We ran r2SCAN0 on kesterite Cu2ZnGeS4 in I-4 and found that its lattice constant a is 5.329 Å and its lattice constant c is 10.484 Å. When it is measured, a = 5.342, c = 10.51 Å (X-ray diffraction).
When pyrite-type PtAs2 is calculated with HSEsol, the elastic constant C33 is 372 GPa, the elastic constant C44 is 88.8 GPa and the elastic constant C66 is 88.8 GPa.
We ran r2SCANh on CaI2 in P-3m1 (on the r2SCAN+rVV10 structure) and found that its calculated band gap is 4.59 eV. Experiment gives it a band gap of 6.0 eV.
When MoSi2-type OsAl2 is calculated with HSEsol, the lattice constant a is 3.135 Å and the lattice constant c is 8.263 Å. Experiment gives it a = 3.162, c = 8.302 Å (MoSi2 type).
When orthorhombic alpha-CuSCN is calculated with OFR2, the lattice constant a is 6.523 Å, the lattice constant b is 10.942 Å and the lattice constant c is 7.112 Å. When it is measured, a = 6.662, b = 10.994, c = 7.224 Å (diffraction, on the paper's own axes).
We ran BLYP on orthorhombic Ag2SO4 and found that its formation energy is -0.83 eV/atom. As measured, it has a formation enthalpy of -715 kJ/mol (orthorhombic, 298 K).
We ran SCAN on Mn5Si3O12 garnet and found that its volume is 10.2 Å³/atom. As measured, it has a volume of 10.40 Å³/atom (diffraction).
When L21 Ni2TiIn is calculated with r2SCAN0, the net magnetic moment is 0.26 μB/atom.
When Y3Fe5O12 in Ia-3d is calculated with r2SCAN, the lattice constant a is 12.414 Å. Experimentally, it has a = 12.36 Å (garnet, 298 K).
We ran r2SCAN0 on PtSe2 in P-3m1 (remark: it relaxed far from the starting structure) and found that its calculated band gap is 1.88 eV. When PtSe2 (1T, P-3m1) is measured, the band gap is 0.62 eV (film, bilayer, scanning tunneling spectroscopy).
When spinel Co3O4 is calculated with r2SCAN, the bulk modulus is 228 GPa. Measurements on Co3O4 (Fd-3m) find a bulk modulus of 190 GPa.
When MgCu2-type CaAl2 is calculated with revTPSS, the isotropic shear modulus is 45.0 GPa, the isotropic Young's modulus is 108 GPa, the isotropic Poisson's ratio is 0.201, the elastic constant C11 is 122 GPa, the elastic constant C12 is 29.4 GPa and the elastic constant C13 is 29.4 GPa. Experiment gives it a Young's modulus of 85.5 GPa (nanoindentation) and a C11 of 97 GPa.
When CdSiP2 chalcopyrite is calculated with PET-OMat, harmonic, on a structure that the potential relaxed and DFT didn't (remark: without LO-TO splitting), the highest zone-center phonon frequency is 460 cm-1.
We ran HSE06 on Ag2In2GeSe6 in Cc and found that its formation energy is -0.48 eV/atom.
When Cs2CO3 in P21/c is calculated with optB88-vdW, the lattice constant a is 6.151 Å, the lattice constant b is 10.355 Å, the lattice constant c is 7.880 Å and the cell angle β is 97.77 degrees.
We ran optB86b-vdW on PrScO3 in Pnma and found that its formation energy is -3.69 eV/atom.
We ran LDA on SnGeS3 in P21/c and found that its formation energy is -0.41 eV/atom.
We ran BEEF-vdW on C15 TaV2 in Fd-3m and found that its volume is 15.1 Å³/atom. In experiments on it, the volume is 15.29 Å³/atom (diffraction).
We ran r2SCAN+D4 on LiN3 in C2/m and found that its lattice constant a is 5.508 Å, its lattice constant b is 3.278 Å, its lattice constant c is 4.826 Å and its cell angle β is 104.76 degrees. In the lab, LiN3 (C2/m) shows a = 5.627, b = 3.319, c = 4.979 Å (on the paper's own axes).
When cubic ZnS is calculated with BLYP, the electronic permittivity is 6.00. Experiment gives it an electronic permittivity of 5.14 (zincblende).
When antimonselite (Sb2Se3) (at the r2SCAN+rVV10 geometry) is calculated with HLE17, the calculated band gap is 1.27 eV. Experiment gives Sb2Se3 (Pnma) a band gap of 1.2 eV (300 K).
When CsCl-type TmCd in Pm-3m is calculated with PBE, the formation energy is -0.32 eV/atom.
When hexagonal MgB2 is calculated with LDA, the longitudinal speed of sound is 10.9 km/s, the transverse speed of sound is 6.80 km/s and the Debye temperature is 1041 K. Experimentally, it has a Debye temperature of 750 K (calorimetric, from zero-field background analysis, specific heat).
When LaRhO3 in Pnma (on the r2SCAN structure) is calculated with G0W0@PBE, the calculated least direct gap is 1.22 eV. In experiments on LaRhO3 (Pnma), the band gap is 1.35 eV.